First-principles data

| Crystal | Symmetry | System | Functional | Remark | Result | measured |
|---|---|---|---|---|---|---|
| CsCl-type LuHg | Pm-3m | - | LDA | - | volume 22.4 Å³ per atom | volume = 23.46 Å³/atom (diffraction) |
| ZnSiN2 | P3m1 | - | LDA | - | hole mass (harmonic mean over directions) 0.684 m_e; shear modulus (Hill average) 100.9 GPa; Young's modulus (Hill average) 258.1 GPa; elastic constant C11 335.3 GPa; elastic constant C12 128.8 GPa | - |
| HfNbCN | P3m1 | - | SevenNet-l3i5 (machine-learned potential) | - | elastic constant C44 125.3 GPa; Poisson's ratio (Hill average) 0.303; longitudinal speed of sound in a polycrystal 6.711 km/s; transverse speed of sound in a polycrystal 3.566 km/s; elastic Debye temperature 522.0 K | - |
| ordered Sc0.5In0.5N | R-3m | - | GGA-PBEsol | - | lowest optical phonon at the zone centre (negative if imaginary) 133.2 cm⁻¹; mean electronic relative permittivity 9.088; mean lattice thermal conductivity at 300 K 11.92 W/(m K); lattice thermal conductivity across the c axis at 300 K 12.47 W/(m K); lattice thermal conductivity along the c axis at 300 K 10.83 W/(m K); mean lattice thermal conductivity at 300 K with a single isotope of each element 11.93 W/(m K) | - |
| magnesium oxide (MgO) | - | [001]–[110] shear strain: +4.5% | GGA-PBEsol | - | shear modulus (Hill average) 124.3 GPa; Young's modulus (Hill average) 295.4 GPa; energy relative to the unstrained cell 8.531 meV/atom; shear stress 6.489 GPa; Poisson's ratio (Hill average) 0.188 | unstrained MgO (Fm-3m): Young's modulus = 310 GPa (ceramic, typical value); unstrained MgO (cubic, Fm-3m): shear modulus = 130.3 GPa, Poisson's ratio = 0.18 |
| breithauptite (NiSb) | - | - | optB88-vdW | - | density of states within about 0.2 eV of the Fermi level 0.569 states/eV per atom; mean Fermi velocity 6.288 10⁵ m/s | - |
| rocksalt CsF | Fm-3m | - | r²SCAN | - | hole mass (harmonic mean over directions) 1.869 m_e | - |
| CuAu-ordered InGaP2 | P-4m2 | - | PET-OMAD-S (machine-learned potential) | - | elastic constant C44 44.93 GPa; Poisson's ratio (Hill average) 0.291; Vickers hardness (empirical estimate) 5.173 GPa; longitudinal speed of sound in a polycrystal 5.079 km/s; transverse speed of sound in a polycrystal 2.755 km/s; elastic Debye temperature 323.4 K | - |
| B2NAs | P-4m2 | at 9 GPa | r²SCAN | doubtful: the gap is so narrow that the bands may be crossed or inverted | calculated smallest direct gap 0.071 eV | - |
| magnesium zinc oxide (MgZn2O3) | I-4m2 | uniaxial strain ∥ [001]: +1.5% | RPBE+D3 | - | volume 12.4 Å³ per atom | - |
| cadmium telluride (CdTe) | - | (110)-plane biaxial strain: -1% | Stillinger-Weber (force field) | - | energy relative to the unstrained cell 1.198 meV/atom; mean in-plane stress, positive in tension -0.559 GPa | - |
| cubic Rb2Se | - | - | GW (G0W0@PBE) | - | calculated band gap 3.31 eV | - |
| scandium copper silicide (ScCu2Si2) | I4/mmm | - | LDA | - | volume 13.9 Å³ per atom | - |
| cadmium selenide (CdSe) | Fm-3m | - | GGA-PBEsol | - | density of states within about 0.2 eV of the Fermi level 0.328 states/eV per atom; mean Fermi velocity 4.079 10⁵ m/s; energy relative to the wurtzite structure 92.68 meV/atom | - |
| rocksalt CaS | Fm-3m | 1 GPa | LDA | - | mean electron mass 0.36 electron masses | - |
| diamond (C) | - | (001)-plane biaxial strain: +0.8% | WC | - | hole mass (harmonic mean over directions) 0.341 m_e; energy relative to the unstrained cell 2.539 meV/atom; mean in-plane stress, positive in tension 8.742 GPa | unstrained C (diamond, Fd-3m): hole mass = 0.75 m_e (300 K, density-of-states) |